Calculated properties

Calculations on tetragonal Si2GeSn [P-4m2, tetragonal] ((001) biaxial strain, ε = +1.2%) with HSE06 yield a calculated VBM–CBM gap of 0.74 eV.

With PBE, we obtain for InTe2 [P-3m1] (-2% biaxial strain in the (001) plane) a V/N of 30.3 Å³ per atom.

Calculations on trigonal ScLaO3 [P3m1, trigonal] with MACE-MPA-0 (machine-learned potential) yield a lowest zone-centre optic mode frequency (negative when imaginary) of 23.13 cm⁻¹.

With HSE06, we obtain for orthorhombic Ru2CaBaO6 [Imm2, orthorhombic] (in the BaSrRu2O6 lattice) a maximum spin magnetic moment on a single atom of 1.111 μ_B.

Calculations on a freestanding sheet of ReMo2NbS8 (+3% in-plane biaxial strain) with PBEsol yield an EA of 4.85 eV.

With MACE-MPA-0 (machine-learned potential), we obtain for monoclinic Ni2CoPtSi4 [Pm, monoclinic] a bulk modulus of 174 GPa.

Calculations on monoclinic ZnCd3S4 [Pm, monoclinic] with GLLB-SC yield a CBM effective mass of 0.18 m0.

Calculations on a freestanding sheet of SnTaS3Se (+2% in-plane biaxial strain) with PBEsol yield a calculated VBM–CBM gap of 0.00 eV.

Calculations on hexagonal HfN [P63/mmc, hexagonal] (in the NbN lattice) with PBE yield a mean density of states in a window of roughly ±0.2 eV centred on EF of 0.298 states/eV per atom and an average Fermi velocity of 5.353 10⁵ m/s.

With MS2, we obtain for monoclinic Al7GaAs4Sb4 [Cm, monoclinic] (under biaxial strain of +3% in the (100) plane, other dimensions fixed) a CBM effective mass of 0.13 m0.

With SevenNet-l3i5 (machine-learned potential), we obtain for rhombohedral SnSiGe2 [R3m, rhombohedral] (under biaxial strain of +3% in the (0001) plane, other dimensions fixed) a ΔE vs. the undeformed cell of 19.72 meV/atom and an average in-plane stress (σxx + σyy)/2 (tensile > 0) of 3.897 GPa.

Calculations on trigonal SnZrS4 [P-3m1, trigonal] with HSE06 yield a calculated lowest direct bandgap of 2.371 eV.

With PET-OMat-S (machine-learned potential), we obtain for monoclinic SnPbCs4Se6 [Cm, monoclinic] ((001) biaxial strain, ε = +1%) a V/N of 44.2 Å³ per atom.

With PBEsol, we obtain for monoclinic Ti2BaO5 [C2, monoclinic] ((100) biaxial strain, ε = -3.6%) a CBM effective mass of 0.93 m0.

Calculations on orthorhombic AlGaFe4B4 [Cmmm, orthorhombic] (spin-unpolarized) with PBEsol (remark: doubtful: it includes the strain energy of another functional's geometry) yield an energy difference E − E(FM start) of 45.50 meV per Fe atom.

With PET-OMat-S (machine-learned potential), we obtain for TiO2 [P6222] (-1% biaxial strain in the (10-10) plane) a ΔE vs. the undeformed cell of 1.149 meV/atom and an average in-plane stress (σxx + σyy)/2 (tensile > 0) of -0.880 GPa.

With PBE, we obtain for K5PS4Cl2 [Amm2] a calculated lowest direct bandgap of 2.869 eV.

Calculations on trigonal MgSrLi2AsPO8 [P3, trigonal] with MACE-MPA-0 (machine-learned potential) yield a V/N of 11.6 Å³ per atom.

Calculations on hexagonal SnMn3 [P63/mmc, hexagonal] with PBE yield a mean density of states in a window of roughly ±0.2 eV centred on EF of 0.861 states/eV per atom, a near-EF spin polarization of -1.32 % and a maximum spin magnetic moment on a single atom of 1.745 μ_B. In the lab, it shows an ordered moment of 3 μB (hexagonal, AB-stacked breathing kagome, for Mn, neutron diffraction).

Calculations on trigonal NbTaC2 [P3m1, trigonal] with PBE yield a mean density of states in a window of roughly ±0.4 eV centred on EF of 0.431 states/eV per atom.

With PBE, we obtain for monoclinic YLi4SbO6 [C2, monoclinic] a calculated lowest direct bandgap of 3.172 eV.

With LDA, we obtain for rhombohedral Ga3In2P5 [R3m, rhombohedral] a calculated VBM–CBM gap of 0.88 eV. Experiment gives Ga0.6In0.4P (alloy, F-43m) a band gap of 1.85 eV (approximate; 30-35 nm film made by In ion implantation of GaP(111) and annealing).

Calculations on Sn3CdO4 [Cm] with LDA (remark: doubtful: it includes the strain energy of another functional's geometry) yield a formation energy of -1.31 eV/atom.

With r2SCAN, we obtain for tetragonal Co3Mn [P4/mmm, tetragonal] a mean density of states in a window of roughly ±0.4 eV centred on EF of 1.022 states/eV per atom and a maximum spin magnetic moment on a single atom of 2.884 μ_B. As measured, Co0.75Mn0.25 (alloy, Fm-3m) has an ordered moment of 0.6 μB (for Co, average moment).